At the r²SCAN level, Au2Cu2SnIn (I4mm) (remark: without LO-TO splitting) shows a highest optical phonon frequency at Γ of 172 cm^-1.
According to PBEsol, Tl$_{2}$LiIrCl$_{6}$ (I4/m) (remark: without LO-TO splitting) has a highest optical phonon frequency at Γ of 336 cm^-1.
At the EAM (force field) level, L12 Pt3Ag (Pm-3m) (+2% uniaxial strain along [110], other dimensions held) (remark: without LO-TO splitting) shows a highest optical phonon frequency at Γ of 184 cm^-1.
According to Stillinger-Weber (force field), ordered Cd$_{0.5}$Zn$_{0.5}$S$_{0.75}$Te$_{0.25}$ (R3m) (remark: without LO-TO splitting) has a highest optical phonon frequency at Γ of 439 cm^-1.
According to PET-OMat-S (machine-learned potential), NiGa2Al6 (P-62m) (remark: without LO-TO splitting) has a highest optical phonon frequency at Γ of 313 cm^-1.
According to SevenNet-l3i5 (machine-learned potential), B$_{2}$NP (R3m) (ε$_{biax}$ = +0.75% in the (0001) plane) (remark: without LO-TO splitting) has a highest optical phonon frequency at Γ of 1052 cm^-1.
According to MACE-MPA-0 (machine-learned potential), TiNb$_{4}$CN$_{4}$ (P3m1) (remark: without LO-TO splitting) has a highest optical phonon frequency at Γ of 548 cm^-1.
According to LDA, Cd4SSeTe2 (P3m1) (remark: without LO-TO splitting) has a highest optical phonon frequency at Γ of 275 cm^-1.
At the MACE-MPA-0 (machine-learned potential) level, Ag$_{2}$PbCdCl$_{6}$ (R3) (remark: without LO-TO splitting) shows a highest optical phonon frequency at Γ of 235 cm^-1.
At the r²SCAN level, Cu$_{4}$TiTe$_{4}$ (I-42m) (remark: without LO-TO splitting) shows a highest optical phonon frequency at Γ of 281 cm^-1.
At the r²SCAN level, K2PbHfTe4 (No. 10) (remark: without LO-TO splitting) shows a highest optical phonon frequency at Γ of 149 cm^-1.
According to BEEF-vdW, TiAgCu (I4mm) (constrained to the ZrAgCu lattice) (remark: without LO-TO splitting) has a highest optical phonon frequency at Γ of 186 cm^-1.
At the PET-OMat-S (machine-learned potential) level, Zr$_{2}$Co$_{2}$Ag (Immm) (constrained to the Zr$_{2}$Co$_{2}$Cu lattice) (remark: without LO-TO splitting) shows a highest optical phonon frequency at Γ of 304 cm^-1.
At the rigid-ion Morse (force field) level, Ruddlesden-Popper Ba$_{2}$ZrO$_{4}$ (I4/mmm) ((001) plane strained biaxially by -4.5%, remaining dimensions unchanged) (remark: without LO-TO splitting) shows a highest optical phonon frequency at Γ of 1147 cm^-1.
According to N12, CsRbPdH$_{4}$ (Pmmm) (remark: without LO-TO splitting) has a highest optical phonon frequency at Γ of 1818 cm^-1.
According to r²SCAN, BaSrMo2O8 (Pm) (+1.6% biaxial strain in the (100) plane) (remark: without LO-TO splitting) has a highest optical phonon frequency at Γ of 921 cm^-1. Measurements on unstrained BaSrMo2O8 (alloy, I41/a) find a highest zone-centre phonon of 892 cm⁻¹ (FT-Raman).